Calculated properties

SrCuSb [P63/mmc], substitutional germanium on the antimony site (GeSb), substitution level 1/8; revPBE+D3(BJ); near-Fermi-level density of states (DOS, window half-width ≈ 0.4 eV): 0.145 states/eV per atom
ZrRuV [P-62m]; vdW-DF-C09; near-Fermi-level density of states (DOS, window half-width ≈ 0.4 eV): 1.032 states/eV per atom
WMoN2 [P-6m2], neutral W vacancy, 36-atom cell; LAK; near-Fermi-level density of states (DOS, window half-width ≈ 0.4 eV): 0.456 states/eV per atom
Ti2AuCuSi4 [P-4m2]; r2SCAN+SOC; near-Fermi-level density of states (DOS, window half-width ≈ 0.4 eV): 0.424 states/eV per atom
TiTaNi4 [F-43m], substitutional zirconium on the titanium site (ZrTi), substitution level 1/4; GGA-PBE; near-Fermi-level density of states (DOS, window half-width ≈ 0.4 eV): 1.251 states/eV per atom; near-EF spin polarization: 7.78 %
Ti2CN [P4/mmm]; GGA-PBEsol; near-Fermi-level density of states (DOS, window half-width ≈ 0.4 eV): 0.307 states/eV per atom; modulus of rigidity (Hill average): 210.4 GPa; polycrystalline Young's modulus (Hill): 507.0 GPa; mixing enthalpy with respect to Fm-3m TiN and Fm-3m TiC: -35.20 meV per atom; Poisson's ratio from the Hill-averaged bulk and shear moduli: 0.205; longitudinal sound velocity vl (polycrystalline): 10.36 km s⁻¹; vs experiment: Ti2CN (alloy, Fm-3m): Young's modulus = 430 GPa (sound velocity), Poisson's ratio = 0.17 (sound velocity)
ordered Zr0.8Ti0.2N [R-3m]; TPSS; near-Fermi-level density of states (DOS, window half-width ≈ 0.4 eV): 0.352 states/eV per atom
Ti2NbTa2C5 [R3m], P substituting for C (site 3 of 5), 20% P; GGA-PBEsol; near-Fermi-level density of states (DOS, window half-width ≈ 0.4 eV): 0.429 states/eV per atom
ZrN [P63/mmc], neutral C interstitial, 36-atom cell; rSCAN; near-Fermi-level density of states (DOS, window half-width ≈ 0.4 eV): 0.262 states/eV per atom
GeSiC [P3m1]; rVV10; near-Fermi-level density of states (DOS, window half-width ≈ 0.4 eV): 0.192 states/eV per atom
Mn2AlB2 MAB phase [Cmmm], Ni substituting for Mn, 1 in 10; GGA-PBE; near-Fermi-level density of states (DOS, window half-width ≈ 0.4 eV): 0.564 states/eV per atom; near-EF spin polarization: 7.64 %; net spin magnetisation per cell: 1.535 Bohr magnetons; largest atomic spin magnetic moment: 0.458 Bohr magnetons
TaNb2CN2 [P3m1], substitutional molybdenum on the niobium site (MoNb) (next to 6 N), substitution level 1/8; r²SCAN; near-Fermi-level density of states (DOS, window half-width ≈ 0.4 eV): 0.295 states/eV per atom
ReMoO6 [P4mm]; GGA-PBEsol; near-Fermi-level density of states (DOS, window half-width ≈ 0.4 eV): 0.167 states/eV per atom
rocksalt TiN [Fm-3m], substitutional oxygen on the nitrogen site (ON), x_O = 3.7%; r²SCAN; near-Fermi-level density of states (DOS, window half-width ≈ 0.4 eV): 0.410 states/eV per atom
WSiC2 [R3m], substitutional aluminum on the silicon site (AlSi), substitution level 1/7; optB88-vdW; near-Fermi-level density of states (DOS, window half-width ≈ 0.4 eV): 0.374 states/eV per atom
Ta3Nb3C2N4 [Cm]; r²SCAN; near-Fermi-level density of states (DOS, window half-width ≈ 0.4 eV): 0.227 states/eV per atom
HfC [Immm]; optB88-vdW; near-Fermi-level density of states (DOS, window half-width ≈ 0.4 eV): 0.144 states/eV per atom
B4P3N [Pm-3m]; GFN1-xTB (tight binding); near-Fermi-level density of states (DOS, window half-width ≈ 0.4 eV): 0.348 states/eV per atom; modulus of rigidity (Hill average): 130.5 GPa; polycrystalline Young's modulus (Hill): 323.8 GPa; Γ-point frequency of the computational cell's topmost phonon branch: 468.1 cm-1
In4Sb3N [P-43m]; LDA (remark: doubtful); near-Fermi-level density of states (DOS, window half-width ≈ 0.4 eV): 0.341 states/eV per atom
Pd5InAs [P4/mmm], substitutional gallium on the arsenic site (GaAs), substitution level 1/4; GGA-PBE; near-Fermi-level density of states (DOS, window half-width ≈ 0.4 eV): 0.266 states/eV per atom
Hf3InN4 [Pm-3m], O substituting for N (next to 6 Hf), 1 in 16; r²SCAN; near-Fermi-level density of states (DOS, window half-width ≈ 0.4 eV): 0.238 states/eV per atom
Nb2W2SSe7 [P3m1], neutral missing niobium atom (VNb) (site 1 of 2), 48 atoms/cell; PBE+D3(BJ); near-Fermi-level density of states (DOS, window half-width ≈ 0.4 eV): 0.323 states/eV per atom
Mo3Ag [P2/m], neutral antisite silver on the molybdenum sublattice (AgMo) (14-fold site), 24 atoms/cell; GGA-PBEsol; near-Fermi-level density of states (DOS, window half-width ≈ 0.4 eV): 0.757 states/eV per atom
Zr3NbC4 [R-3m], substitutional hafnium on the niobium site (HfNb), substitution level 1/4; r²SCAN; near-Fermi-level density of states (DOS, window half-width ≈ 0.4 eV): 0.198 states/eV per atom
BaCuZnAs2 [I-4m2], Cs substituting for Ba, 1 in 5; GGA-PBE; near-Fermi-level density of states (DOS, window half-width ≈ 0.4 eV): 0.450 states/eV per atom
Hf2CN [C2]; revTPSS; near-Fermi-level density of states (DOS, window half-width ≈ 0.4 eV): 0.216 states/eV per atom
Fe5Co4Pt [P4/mmm], substitutional nickel on the cobalt site (NiCo) (13-fold site), x_Ni = 25%; GGA-PBE; near-Fermi-level density of states (DOS, window half-width ≈ 0.4 eV): 1.152 states/eV per atom; near-EF spin polarization: -39.68 %; net spin magnetisation per cell: 16.6 Bohr magnetons; largest atomic spin magnetic moment: 2.825 Bohr magnetons
RuCoPd2Si8 [P2/m], neutral Si-on-Pd antisite (site 1 of 2), 24-atom cell; r²SCAN; near-Fermi-level density of states (DOS, window half-width ≈ 0.4 eV): 0.288 states/eV per atom
ordered Hf0.5Zr0.5N [P-6m2], neutral missing nitrogen atom (VN), 36 atoms/cell; GGA-PBE; near-Fermi-level density of states (DOS, window half-width ≈ 0.4 eV): 0.274 states/eV per atom
Si6C3SnGe2 [Cm]; GGA-PBE; near-Fermi-level density of states (DOS, window half-width ≈ 0.4 eV): 0.083 states/eV per atom
NbReSi [P-62m]; GGA-PBE; near-Fermi-level density of states (DOS, window half-width ≈ 0.4 eV): 0.587 states/eV per atom
NaFe4Sb12 skutterudite, substitutional nickel on the iron site (NiFe), x_Ni = 25%; GGA-PBEsol; near-Fermi-level density of states (DOS, window half-width ≈ 0.4 eV): 0.617 states/eV per atom; near-EF spin polarization: -27.01 %; net spin magnetisation per cell: 0.935 Bohr magnetons; largest atomic spin magnetic moment: 0.338 Bohr magnetons